compound  symmetry  case  theory  remark  result  lab value
LiF  -  (001)-cut slab, thickness ≈ 10 Å, Ag substituted for the outermost Li  DFT (PBEsol)  -  mean nearest-neighbour distance 2.081 angstrom; vertical distance between the top and bottom atoms 10.46 angstrom; distance from a substituted site to the nearest host atom in the film 2.287 angstrom  -
ScInAlGaO6  R3, #146  -  MACE-MPA-0 (machine-learned potential)  -  volume 10.9 Å³/atom  -
TiTaSi2  P-6m2, #187  Nb_{Ta}, 1 in every 9 substituted  DFT (PBEsol)  -  density of states within about 0.4 eV of the Fermi energy 0.501 states/eV per atom  -
Mg6HgSn  P4/mmm, #123  As_{Sn}, 1 in every 4 substituted  PW91  -  density of states within about 0.4 eV of the Fermi energy 0.361 states/eV per atom  -
delta′-NbN  P63/mmc  (10-10) surface, 12.9 Å film  DFT-LDA  -  work function 3.28 eV  NbN (phase not stated): work function = 3.92 eV
GeSe  Pnma, #62  v_{Ge} (q = 0), (100)-oriented, in-plane biaxial strain of +2%, supercell size 32 atoms  DFT (PBE)  doubtful  cell spin magnetic moment 0.295 Bohr magnetons; maximum site-projected spin moment 0.021 Bohr magnetons  -
antifluorite K2PtCl6(110) surface  Fm-3m, #225  slab thickness = 3.4 Å  DFT (PBEsol)  -  computed band gap 2.27 eV  -
HfGeSi2N4O2  P1, #1  -  DFT (PBE)  -  volume 13.9 Å³/atom  -
MoPt2-type VNi2(010) surface  -  slab thickness = 8.8 Å  DFT (PBEsol)  -  density of states within about 0.2 eV of the Fermi energy 1.261 states/eV per atom  -
CrAsSe4  P2/m  -  DFT-LDA  -  density of states within about 0.2 eV of the Fermi energy 0.496 states/eV per atom; spin polarization near the Fermi level 17.22 %; maximum site-projected spin moment 2.205 Bohr magnetons  -
ScAlB10N12  Imm2, #44  -  r2SCAN meta-GGA  doubtful: it includes the strain energy of another functional's geometry  ΔH_mix relative to AlB5N6 (P-62m) and ScB5N6 (P-62m) 18.15 meV/atom  -
3R-TaS2  R3m, #160  2D sheet, thickness of 3 layers  PBE+D3(BJ)  -  density of states within about 0.2 eV of the Fermi energy 0.731 states/eV per atom  -
4H-Ag  P63/mmc  (0001) surface, 11.7 Å film  PBE+D4  doubtful: the k-mesh, or the interpolation on it, may be too coarse  work function 4.47 eV  Ag (Fm-3m): work function = 4.52 eV
Ta3NbS8  C2/m  -  PBE+D3(BJ)  -  density of states within about 0.4 eV of the Fermi energy 0.441 states/eV per atom  -
NiAl5(001) surface  P2/m, #10  slab thickness = 19.7 Å  PET-OMat-S (machine-learned potential)  doubtful: the cells may differ in a second way, such as a distortion that only some of them made, so their differences needn't come from the stated change  E_surf 0.69 J m-2  -
BPS4(100) surface  I-4, #82  slab thickness = 7.9 Å  PBE0@PBE  -  computed band gap 3.68 eV  bulk BPS4 (alloy, Ibam): band gap = 3.3 eV (UV-vis-NIR spectroscopy)
beta-NiAs2(001) surface  -  slab thickness = 7.1 Å  DFT (PBEsol)  -  work function 4.90 eV  -
Ni2AuInBi  P3m1, #156  v_{Ni} (q = 0) (next to 3 Au, 2 Bi, 3 In and 3 Ni), 30-atom supercell, referenced to the pure elements  DFT (PBE)  doubtful: it includes the strain energy of another functional's geometry  formation energy E_f -0.38 eV  -
VF4  P21/c, #14  2D sheet, thickness of 2 layers  r2SCAN+D3(BJ)  -  mean nearest-neighbour distance 1.811 angstrom; vertical distance between the top and bottom atoms 7.910 angstrom; mean layer spacing 4.682 angstrom  -
Sr2TiNbO6  P4/mmm, #123  -  DFT (PBE)  -  formation enthalpy -3.01 eV per atom  -
alpha-cristobalite GeO2(001) surface  -  slab thickness = 7.2 Å  DFT (PBEsol)  -  mean nearest-neighbour distance 1.733 angstrom; vertical distance between the film's topmost and bottommost nuclei 6.540 angstrom; separation of the closest pair of atoms 1.654 angstrom  -
Mg2HgZnO4(010) surface  Amm2, #38  slab thickness = 15.9 Å  r2SCAN+rVV10  -  electron affinity χ 5.11 eV  -
Sn3S4Se2  C2/m, #12  2D sheet, 1-layer  PBE+D3(BJ)  -  computed band gap 0.98 eV  -
InGaAlAs3  Imm2, #44  -  PBE+D3  doubtful: it includes the strain energy of another functional's geometry  formation enthalpy -0.34 eV per atom  -